Calculated properties

MS0 run on tetragonal LaNi₂Al₂ (space group #129) (remark: doubtful: it includes the strain energy of another functional's geometry) finished: formation energy from the elements = -0.52 eV per atom
LDA run on rhombohedral LiVSe₂ (space group #160) finished: formation energy from the elements = -1.00 eV per atom
PBEsol run on hexagonal Hf₆NiGa₂ (space group #189) finished: formation energy from the elements = -0.42 eV per atom
PBEsol run on RuAlCo (space group Pmm2) (remark: not the ground state) finished: formation energy from the elements = -0.33 eV per atom
MS-B86bl run on tetragonal MgAu₂CoC (space group #123) finished: formation energy from the elements = 0.26 eV per atom
MACE-MPA-0 (machine-learned potential) run on Sc2AsBi (space group P4/mmm) finished: formation energy from the elements = -0.92 eV per atom
PBEsol run on monoclinic ordered K₀.₄Na₀.₆Br (space group #12) finished: formation energy from the elements = -1.72 eV per atom
r2SCAN run on Ti4WN5 (space group I4/mmm) finished: formation energy from the elements = -1.56 eV per atom
PBEsol run on rhombohedral LuNi₂TaO₆ (space group #146) finished: formation energy from the elements = -2.17 eV per atom
r2SCAN+SOC run on tetragonal YGa₂ (space group #141) finished: formation energy from the elements = -0.77 eV per atom [measured: YGa2 (P6/mmm): formation enthalpy = -204 kJ/mol (give or take 0.024, by direct synthesis calorimetry)]
r2SCAN run on Y2BiTe (space group Fd-3m) finished: formation energy from the elements = -1.36 eV per atom
rSCAN run on tetragonal MoCo₄Ga₃ (space group #139) (remark: doubtful: it includes the strain energy of another functional's geometry) finished: formation energy from the elements = -0.17 eV per atom
r2SCAN run on Y2TaNbSn2 (space group P-4m2) finished: formation energy from the elements = -0.50 eV per atom
HSE06 run on ZnHg4S5 (space group P3m1) (remark: doubtful: it includes the strain energy of another functional's geometry) finished: formation energy from the elements = -0.33 eV per atom
WC run on BaMgAg2P2O8 (space group P-3) (remark: doubtful: it includes the strain energy of another functional's geometry) finished: formation energy from the elements = -2.11 eV per atom
PBEsol+SOC run on monoclinic HfZrSiGe (space group #11) (remark: doubtful: it includes the strain energy of another functional's geometry) finished: formation energy from the elements = -0.88 eV per atom
WC run on BaWPO6 (space group P312) (remark: doubtful: it includes the strain energy of another functional's geometry) finished: formation energy from the elements = -2.31 eV per atom
rVV10 run on orthorhombic C₇F₉N (space group #43) finished: formation energy from the elements = -1.10 eV per atom
WC run on orthorhombic LaTaO₄ (remark: doubtful: it includes the strain energy of another functional's geometry) finished: formation energy from the elements = -3.36 eV per atom
r2SCAN+rVV10 run on trigonal Hf₃S₄Te₂ (space group #164) (remark: doubtful: it includes the strain energy of another functional's geometry) finished: formation energy from the elements = -1.56 eV per atom
HSE06 run on Ti4Ge2SnPb (space group P2/m) finished: formation energy from the elements = -0.27 eV per atom
r2SCAN+D3(BJ) run on trigonal VTi₂Pt₂S₁₀ (space group #164) finished: formation energy from the elements = -1.03 eV per atom
r2SCAN run on CsLiSe (space group Cmcm) finished: formation energy from the elements = -1.22 eV per atom
PET-OMat-S (machine-learned potential) run on SrAg2Sn2 (space group Pmmn) finished: formation energy from the elements = -0.37 eV per atom
rVV10 run on monoclinic C₄H₄I₂HgN₂ (space group #15) finished: formation energy from the elements = -0.10 eV per atom
PBEsol run on cubic LiLuNiSn (space group #216) finished: formation energy from the elements = -0.61 eV per atom
HSE06 run on tetragonal CdTaNO₂ (space group #99) finished: formation energy from the elements = -1.47 eV per atom
SG4 run on trigonal KLi₂IrH₆ (space group #164) finished: formation energy from the elements = -0.38 eV per atom
r2SCAN run on rhombohedral Cd₇S₅SeTe (space group #160) finished: formation energy from the elements = -0.63 eV per atom
WC run on tetragonal SrCa₄Mg (space group #123) finished: formation energy from the elements = -0.02 eV per atom
r2SCAN run on tetragonal ordered YAs₀.₅Sb₀.₅ (space group #123) finished: formation energy from the elements = -1.57 eV per atom
r2SCAN run on In7Bi3As2Sb2 (space group R3m) finished: formation energy from the elements = -0.18 eV per atom